Computed values

| compound | space group | theory | remark | result | observed |
|---|---|---|---|---|---|
| CaHfN₂ | R3̄m, rhombohedral | DFT-r2SCAN | - | aa component of the lattice thermal conductivity tensor at 300 K (BTE with r2SCAN force constants) 16.83 W/mK; phonon thermal conductivity along b at 300 K from r²SCAN Boltzmann transport calculations 16.83 W/mK; r2SCAN BTE lattice thermal conductivity along c at 300 K 10.29 W/mK; Λ50 at 300 K (phonon BTE, r2SCAN) 29.4 nm; direction-averaged phonon thermal conductivity of the isotopically pure crystal at 300 K from the Boltzmann transport equation with r2SCAN 14.97 W/mK; four-phonon (4ph) share of scattering among the phonons responsible for heat transport at 300 K from the Peierls–Boltzmann equation in r2SCAN 7.9 % | - |
| zinc-blende BeTe | - | DFT-r2SCAN | - | aa component of the lattice thermal conductivity tensor at 300 K (BTE with r2SCAN force constants) 77.28 W/mK; phonon thermal conductivity along b at 300 K from r²SCAN Boltzmann transport calculations 77.28 W/mK; r2SCAN BTE lattice thermal conductivity along c at 300 K 77.28 W/mK; Λ50 at 300 K (phonon BTE, r2SCAN) 161.2 nm; direction-averaged phonon thermal conductivity of the isotopically pure crystal at 300 K from the Boltzmann transport equation with r2SCAN 152.26 W/mK; four-phonon (4ph) share of scattering among the phonons responsible for heat transport at 300 K from the Peierls–Boltzmann equation in r2SCAN 10.1 % | - |
| KPt2Se3 | R-3m | DFT-r2SCAN | - | aa component of the lattice thermal conductivity tensor at 300 K (BTE with r2SCAN force constants) 4.04 W/mK; phonon thermal conductivity along b at 300 K from r²SCAN Boltzmann transport calculations 4.04 W/mK; r2SCAN BTE lattice thermal conductivity along c at 300 K 0.64 W/mK; Λ50 at 300 K (phonon BTE, r2SCAN) 46.7 nm; direction-averaged phonon thermal conductivity of the isotopically pure crystal at 300 K from the Boltzmann transport equation with r2SCAN 2.97 W/mK; four-phonon (4ph) share of scattering among the phonons responsible for heat transport at 300 K from the Peierls–Boltzmann equation in r2SCAN 10.4 % | - |
| AgZn2AlS4 | I-42m | r²SCAN+rVV10 | - | aa component of the lattice thermal conductivity tensor at 300 K (BTE with r2SCAN force constants) 4.76 W/mK; phonon thermal conductivity along b at 300 K from r²SCAN Boltzmann transport calculations 4.76 W/mK; r2SCAN BTE lattice thermal conductivity along c at 300 K 3.45 W/mK; Λ50 at 300 K (phonon BTE, r2SCAN) 96.7 nm; direction-averaged phonon thermal conductivity of the isotopically pure crystal at 300 K from the Boltzmann transport equation with r2SCAN 4.40 W/mK; four-phonon (4ph) share of scattering among the phonons responsible for heat transport at 300 K from the Peierls–Boltzmann equation in r2SCAN 21.2 % | - |
| CoGa₂S₄ | I4̄, tetragonal | r²SCAN+rVV10 | without scattering by spins | aa component of the lattice thermal conductivity tensor at 300 K (BTE with r2SCAN force constants) 14.78 W/mK; phonon thermal conductivity along b at 300 K from r²SCAN Boltzmann transport calculations 14.78 W/mK; r2SCAN BTE lattice thermal conductivity along c at 300 K 18.72 W/mK; direction-averaged phonon thermal conductivity of the isotopically pure crystal at 300 K from the Boltzmann transport equation with r2SCAN 16.37 W/mK; lattice thermal conductivity along the most conductive direction at 300 K (BTE, r2SCAN) 18.72 W/mK | - |
| CdCsLuTe₃ | Cmcm, orthorhombic | r²SCAN+rVV10 | - | aa component of the lattice thermal conductivity tensor at 300 K (BTE with r2SCAN force constants) 1.66 W/mK; phonon thermal conductivity along b at 300 K from r²SCAN Boltzmann transport calculations 0.47 W/mK; r2SCAN BTE lattice thermal conductivity along c at 300 K 1.19 W/mK; Λ50 at 300 K (phonon BTE, r2SCAN) 16.2 nm; direction-averaged phonon thermal conductivity of the isotopically pure crystal at 300 K from the Boltzmann transport equation with r2SCAN 1.11 W/mK; four-phonon (4ph) share of scattering among the phonons responsible for heat transport at 300 K from the Peierls–Boltzmann equation in r2SCAN 12.7 % | - |
| Bi₂O₉Si₃ | P6₃/m, hexagonal | DFT-r2SCAN | - | aa component of the lattice thermal conductivity tensor at 300 K (BTE with r2SCAN force constants) 2.79 W/mK; phonon thermal conductivity along b at 300 K from r²SCAN Boltzmann transport calculations 2.79 W/mK; r2SCAN BTE lattice thermal conductivity along c at 300 K 2.49 W/mK; Λ50 at 300 K (phonon BTE, r2SCAN) 51.6 nm; direction-averaged phonon thermal conductivity of the isotopically pure crystal at 300 K from the Boltzmann transport equation with r2SCAN 2.70 W/mK; four-phonon (4ph) share of scattering among the phonons responsible for heat transport at 300 K from the Peierls–Boltzmann equation in r2SCAN 13.0 % | - |
| AlCd₂CuS₂Se₂ | Cm, monoclinic | r²SCAN+rVV10 | - | aa component of the lattice thermal conductivity tensor at 300 K (BTE with r2SCAN force constants) 1.42 W/mK; phonon thermal conductivity along b at 300 K from r²SCAN Boltzmann transport calculations 3.65 W/mK; r2SCAN BTE lattice thermal conductivity along c at 300 K 1.19 W/mK; Λ50 at 300 K (phonon BTE, r2SCAN) 19.8 nm; direction-averaged phonon thermal conductivity of the isotopically pure crystal at 300 K from the Boltzmann transport equation with r2SCAN 2.24 W/mK; four-phonon (4ph) share of scattering among the phonons responsible for heat transport at 300 K from the Peierls–Boltzmann equation in r2SCAN 26.1 % | - |
| LuOPZn | R3̄m, rhombohedral | DFT-r2SCAN | - | aa component of the lattice thermal conductivity tensor at 300 K (BTE with r2SCAN force constants) 7.37 W/mK; phonon thermal conductivity along b at 300 K from r²SCAN Boltzmann transport calculations 7.37 W/mK; r2SCAN BTE lattice thermal conductivity along c at 300 K 4.18 W/mK; Λ50 at 300 K (phonon BTE, r2SCAN) 43.4 nm; direction-averaged phonon thermal conductivity of the isotopically pure crystal at 300 K from the Boltzmann transport equation with r2SCAN 6.40 W/mK; four-phonon (4ph) share of scattering among the phonons responsible for heat transport at 300 K from the Peierls–Boltzmann equation in r2SCAN 7.3 % | - |
| CsGaSe₃ | P2₁/c, monoclinic | r²SCAN+rVV10 | - | aa component of the lattice thermal conductivity tensor at 300 K (BTE with r2SCAN force constants) 0.33 W/mK; phonon thermal conductivity along b at 300 K from r²SCAN Boltzmann transport calculations 0.35 W/mK; r2SCAN BTE lattice thermal conductivity along c at 300 K 0.47 W/mK; Λ50 at 300 K (phonon BTE, r2SCAN) 6.4 nm; direction-averaged phonon thermal conductivity of the isotopically pure crystal at 300 K from the Boltzmann transport equation with r2SCAN 0.38 W/mK; four-phonon (4ph) share of scattering among the phonons responsible for heat transport at 300 K from the Peierls–Boltzmann equation in r2SCAN 18.4 % | - |
| CaCd₃O₄ | Imm2, orthorhombic | DFT-r2SCAN | - | aa component of the lattice thermal conductivity tensor at 300 K (BTE with r2SCAN force constants) 9.79 W/mK; phonon thermal conductivity along b at 300 K from r²SCAN Boltzmann transport calculations 15.73 W/mK; r2SCAN BTE lattice thermal conductivity along c at 300 K 7.48 W/mK; Λ50 at 300 K (phonon BTE, r2SCAN) 79.5 nm; direction-averaged phonon thermal conductivity of the isotopically pure crystal at 300 K from the Boltzmann transport equation with r2SCAN 11.15 W/mK; four-phonon (4ph) share of scattering among the phonons responsible for heat transport at 300 K from the Peierls–Boltzmann equation in r2SCAN 12.1 % | - |
| GeO₈Zr₃ | I4̄2m, tetragonal | DFT-r2SCAN | - | aa component of the lattice thermal conductivity tensor at 300 K (BTE with r2SCAN force constants) 4.91 W/mK; phonon thermal conductivity along b at 300 K from r²SCAN Boltzmann transport calculations 4.91 W/mK; r2SCAN BTE lattice thermal conductivity along c at 300 K 3.91 W/mK; Λ50 at 300 K (phonon BTE, r2SCAN) 10.1 nm; direction-averaged phonon thermal conductivity of the isotopically pure crystal at 300 K from the Boltzmann transport equation with r2SCAN 4.61 W/mK; four-phonon (4ph) share of scattering among the phonons responsible for heat transport at 300 K from the Peierls–Boltzmann equation in r2SCAN 7.7 % | - |
| As₃Cd₂PSi₂ | C2, monoclinic | DFT-r2SCAN | - | aa component of the lattice thermal conductivity tensor at 300 K (BTE with r2SCAN force constants) 7.66 W/mK; phonon thermal conductivity along b at 300 K from r²SCAN Boltzmann transport calculations 8.34 W/mK; r2SCAN BTE lattice thermal conductivity along c at 300 K 8.94 W/mK; Λ50 at 300 K (phonon BTE, r2SCAN) 294.0 nm; direction-averaged phonon thermal conductivity of the isotopically pure crystal at 300 K from the Boltzmann transport equation with r2SCAN 8.49 W/mK; four-phonon (4ph) share of scattering among the phonons responsible for heat transport at 300 K from the Peierls–Boltzmann equation in r2SCAN 14.2 % | - |
| As₂SrZn₂ | P3̄m1, trigonal | DFT-r2SCAN | - | aa component of the lattice thermal conductivity tensor at 300 K (BTE with r2SCAN force constants) 5.87 W/mK; phonon thermal conductivity along b at 300 K from r²SCAN Boltzmann transport calculations 5.87 W/mK; r2SCAN BTE lattice thermal conductivity along c at 300 K 3.29 W/mK; Λ50 at 300 K (phonon BTE, r2SCAN) 46.4 nm; direction-averaged phonon thermal conductivity of the isotopically pure crystal at 300 K from the Boltzmann transport equation with r2SCAN 5.05 W/mK; four-phonon (4ph) share of scattering among the phonons responsible for heat transport at 300 K from the Peierls–Boltzmann equation in r2SCAN 7.6 % | - |
| stannite Cu₂GeSe₄Zn | - | DFT-r2SCAN | without scattering by electrons | aa component of the lattice thermal conductivity tensor at 300 K (BTE with r2SCAN force constants) 7.23 W/mK; phonon thermal conductivity along b at 300 K from r²SCAN Boltzmann transport calculations 7.23 W/mK; r2SCAN BTE lattice thermal conductivity along c at 300 K 6.29 W/mK; direction-averaged phonon thermal conductivity of the isotopically pure crystal at 300 K from the Boltzmann transport equation with r2SCAN 7.00 W/mK; lattice thermal conductivity along the most conductive direction at 300 K (BTE, r2SCAN) 7.23 W/mK | Cu2GeSe4Zn (phase not stated): thermal conductivity = 3.21 W/(m K) (300 K) |
| Ag₂GaInO₄ | P3̄m1, trigonal | DFT-r2SCAN | - | aa component of the lattice thermal conductivity tensor at 300 K (BTE with r2SCAN force constants) 11.18 W/mK; phonon thermal conductivity along b at 300 K from r²SCAN Boltzmann transport calculations 11.18 W/mK; r2SCAN BTE lattice thermal conductivity along c at 300 K 17.65 W/mK; Λ50 at 300 K (phonon BTE, r2SCAN) 45.9 nm; direction-averaged phonon thermal conductivity of the isotopically pure crystal at 300 K from the Boltzmann transport equation with r2SCAN 13.44 W/mK; four-phonon (4ph) share of scattering among the phonons responsible for heat transport at 300 K from the Peierls–Boltzmann equation in r2SCAN 14.3 % | - |
| Al₂Ge₂O₇ | C2/c, monoclinic | r²SCAN+rVV10 | - | aa component of the lattice thermal conductivity tensor at 300 K (BTE with r2SCAN force constants) 11.58 W/mK; phonon thermal conductivity along b at 300 K from r²SCAN Boltzmann transport calculations 11.77 W/mK; r2SCAN BTE lattice thermal conductivity along c at 300 K 11.72 W/mK; Λ50 at 300 K (phonon BTE, r2SCAN) 111.2 nm; direction-averaged phonon thermal conductivity of the isotopically pure crystal at 300 K from the Boltzmann transport equation with r2SCAN 11.87 W/mK; four-phonon (4ph) share of scattering among the phonons responsible for heat transport at 300 K from the Peierls–Boltzmann equation in r2SCAN 9.9 % | - |
| In₂O₄Sr | Pnma, orthorhombic | DFT-r2SCAN | - | aa component of the lattice thermal conductivity tensor at 300 K (BTE with r2SCAN force constants) 5.62 W/mK; phonon thermal conductivity along b at 300 K from r²SCAN Boltzmann transport calculations 10.55 W/mK; r2SCAN BTE lattice thermal conductivity along c at 300 K 5.20 W/mK; Λ50 at 300 K (phonon BTE, r2SCAN) 33.9 nm; direction-averaged phonon thermal conductivity of the isotopically pure crystal at 300 K from the Boltzmann transport equation with r2SCAN 7.15 W/mK; four-phonon (4ph) share of scattering among the phonons responsible for heat transport at 300 K from the Peierls–Boltzmann equation in r2SCAN 4.4 % | - |
| chalcopyrite AgGaS2 | I-42d | DFT-r2SCAN | - | aa component of the lattice thermal conductivity tensor at 300 K (BTE with r2SCAN force constants) 1.08 W/mK; phonon thermal conductivity along b at 300 K from r²SCAN Boltzmann transport calculations 1.08 W/mK; r2SCAN BTE lattice thermal conductivity along c at 300 K 0.92 W/mK; Λ50 at 300 K (phonon BTE, r2SCAN) 12.2 nm; direction-averaged phonon thermal conductivity of the isotopically pure crystal at 300 K from the Boltzmann transport equation with r2SCAN 1.03 W/mK; four-phonon (4ph) share of scattering among the phonons responsible for heat transport at 300 K from the Peierls–Boltzmann equation in r2SCAN 32.8 % | thermal conductivity = 1.5 W/(m K) (in the basal plane, 293 K), thermal conductivity = 1.4 W/(m K) (along c, 300 K) |
| AgAsCu₂Te₄ | I4̄2m, tetragonal | DFT-r2SCAN | without scattering by electrons | aa component of the lattice thermal conductivity tensor at 300 K (BTE with r2SCAN force constants) 2.94 W/mK; phonon thermal conductivity along b at 300 K from r²SCAN Boltzmann transport calculations 2.94 W/mK; r2SCAN BTE lattice thermal conductivity along c at 300 K 2.14 W/mK; direction-averaged phonon thermal conductivity of the isotopically pure crystal at 300 K from the Boltzmann transport equation with r2SCAN 2.69 W/mK; lattice thermal conductivity along the most conductive direction at 300 K (BTE, r2SCAN) 2.94 W/mK | - |
| scheelite-type AsO₄Pr | - | DFT-r2SCAN | - | aa component of the lattice thermal conductivity tensor at 300 K (BTE with r2SCAN force constants) 9.10 W/mK; phonon thermal conductivity along b at 300 K from r²SCAN Boltzmann transport calculations 9.10 W/mK; r2SCAN BTE lattice thermal conductivity along c at 300 K 6.63 W/mK; Λ50 at 300 K (phonon BTE, r2SCAN) 40.0 nm; direction-averaged phonon thermal conductivity of the isotopically pure crystal at 300 K from the Boltzmann transport equation with r2SCAN 8.28 W/mK; four-phonon (4ph) share of scattering among the phonons responsible for heat transport at 300 K from the Peierls–Boltzmann equation in r2SCAN 3.0 % | - |
| CdInSbSe | R3m, rhombohedral | r²SCAN+rVV10 | - | aa component of the lattice thermal conductivity tensor at 300 K (BTE with r2SCAN force constants) 5.96 W/mK; phonon thermal conductivity along b at 300 K from r²SCAN Boltzmann transport calculations 5.96 W/mK; r2SCAN BTE lattice thermal conductivity along c at 300 K 5.64 W/mK; Λ50 at 300 K (phonon BTE, r2SCAN) 109.8 nm; direction-averaged phonon thermal conductivity of the isotopically pure crystal at 300 K from the Boltzmann transport equation with r2SCAN 5.91 W/mK; four-phonon (4ph) share of scattering among the phonons responsible for heat transport at 300 K from the Peierls–Boltzmann equation in r2SCAN 25.0 % | - |
| anatase O₂Ti | I4₁/amd, tetragonal | DFT-r2SCAN | - | aa component of the lattice thermal conductivity tensor at 300 K (BTE with r2SCAN force constants) 11.93 W/mK; phonon thermal conductivity along b at 300 K from r²SCAN Boltzmann transport calculations 11.93 W/mK; r2SCAN BTE lattice thermal conductivity along c at 300 K 5.79 W/mK; Λ50 at 300 K (phonon BTE, r2SCAN) 22.9 nm; direction-averaged phonon thermal conductivity of the isotopically pure crystal at 300 K from the Boltzmann transport equation with r2SCAN 9.91 W/mK; four-phonon (4ph) share of scattering among the phonons responsible for heat transport at 300 K from the Peierls–Boltzmann equation in r2SCAN 12.5 % | O2Ti (I41/amd): thermal conductivity = 13.9 W/(m K) (film, 345 nm, in the basal plane, 295 K, beam-offset time-domain thermoreflectance), thermal conductivity = 4.3 W/(m K) (film, 345 nm, along c, 295 K, time-domain thermoreflectance) |
| AgGaMgSe₃ | Cm, monoclinic | r²SCAN+rVV10 | - | aa component of the lattice thermal conductivity tensor at 300 K (BTE with r2SCAN force constants) 1.20 W/mK; phonon thermal conductivity along b at 300 K from r²SCAN Boltzmann transport calculations 2.04 W/mK; r2SCAN BTE lattice thermal conductivity along c at 300 K 1.08 W/mK; Λ50 at 300 K (phonon BTE, r2SCAN) 13.7 nm; direction-averaged phonon thermal conductivity of the isotopically pure crystal at 300 K from the Boltzmann transport equation with r2SCAN 1.49 W/mK; four-phonon (4ph) share of scattering among the phonons responsible for heat transport at 300 K from the Peierls–Boltzmann equation in r2SCAN 33.0 % | - |